Calculated properties

Calculations on an antimony-on-phosphorus substitution in Ba1 O8 P2 Si1 [No. 12] (sublattice concentration 1/8) with HSE06 yield a computed maximum gap around the Fermi energy of 5.589 eV and a computed energy gap between occupied and unoccupied states of 5.589 eV. With CAM-B3LYP, we obtain for a neutral O vacancy (site 3 of 4) in MgMnVP2O8F2 [P-1] (30-atom cell) (remark: doubtful) a computed maximum gap around the Fermi energy of 3.013 eV. Calculations on a chromium-on-molybdenum substitution (site 2 of 3) in Mo3 S2 Se6 W1 [No. 6] (sublattice concentration 1/6) with GFN1-xTB (tight binding) (remark: doubtful: it relaxed to a cell whose proportions differ from the given one's by over 8%) yield a computed maximum gap around the Fermi energy of 0.667 eV and a computed energy gap between occupied and unoccupied states of 0.667 eV. Calculations on S1 Se7 Sn2 Ti2 [No. 156] with HSEsol yield a computed maximum gap around the Fermi energy of 0.526 eV and a computed energy gap between occupied and unoccupied states of 0.526 eV. With mBEEF, we obtain for Mg3 S4 Te2 Zn3 [No. 156] a computed maximum gap around the Fermi energy of 0.898 eV and a computed energy gap between occupied and unoccupied states of 0.898 eV. With DD-r²SCANH, we obtain for a phosphorus-on-arsenic substitution in As1 F1 O1 [No. 14] (sublattice concentration 1/8) a computed maximum gap around the Fermi energy of 6.894 eV and a computed energy gap between occupied and unoccupied states of 6.894 eV. Calculations on the neutral sulfur self-interstitial in Ag1 Cd1 K1 S2 [No. 13] (30-site supercell) with HSE06 yield a computed maximum gap around the Fermi energy of 2.938 eV and a computed energy gap between occupied and unoccupied states of 2.938 eV. When undoped Ag1 Cd1 K1 S2 (alloy, P-3m1) is measured, the band gap is 1.92 eV (diffuse reflectance). With HSE06, we obtain for a neutral lanthanum vacancy in Al1 Ge1 La1 O5 [No. 15] (32-site supercell) a computed maximum gap around the Fermi energy of 3.364 eV, a computed energy gap between occupied and unoccupied states of 2.027 eV, a cell spin magnetic moment of 3 μ_B and a maximum local spin moment of 0.756 μ_B. With DD-RSH-CAM, we obtain for Al5 As3 Ga3 P5 [No. 8] a computed maximum gap around the Fermi energy of 2.366 eV and a computed energy gap between occupied and unoccupied states of 2.366 eV. Calculations on an antimony-on-calcium substitution in Ca3 S8 Sn1 Sr3 [No. 166] (sublattice concentration 1/6) with HSE06 yield a computed maximum gap around the Fermi energy of 1.163 eV and a computed energy gap between occupied and unoccupied states of 0.000 eV. With DD-PBE0, we obtain for P substituting for As in monazite-type LaAsO4 [P21/c] (1 in 4) a computed maximum gap around the Fermi energy of 7.536 eV and a computed energy gap between occupied and unoccupied states of 7.536 eV. Calculations on orthorhombic magnesium germanium nitride with HISS yield a computed maximum gap around the Fermi energy of 5.229 eV and a computed energy gap between occupied and unoccupied states of 5.229 eV. As measured, MgGeN2 (Pna21) has a band gap of 4.28 eV (film, optical transmittance). Calculations on Mg3Sn2ZnO6 [Pm] with LDA yield a computed maximum gap around the Fermi energy of 1.894 eV and a computed energy gap between occupied and unoccupied states of 1.894 eV. With HSE06, we obtain for a phosphorus-on-nitrogen substitution (next to 1 Ge and 3 Si) in Ge2 N8 Si3 Sn1 [No. 166] (sublattice concentration 1/16) a computed maximum gap around the Fermi energy of 1.751 eV and a computed energy gap between occupied and unoccupied states of 1.751 eV. With B3LYP, we obtain for Cl1 La1 Nb2 O7 Rb2 [No. 123] a computed maximum gap around the Fermi energy of 3.175 eV and a computed energy gap between occupied and unoccupied states of 3.175 eV. With PBEsol, we obtain for In substituting for Si in MgCu2SiS2Se2 [Fmm2] (1 in 4) a computed maximum gap around the Fermi energy of 1.028 eV and a computed energy gap between occupied and unoccupied states of 0.000 eV.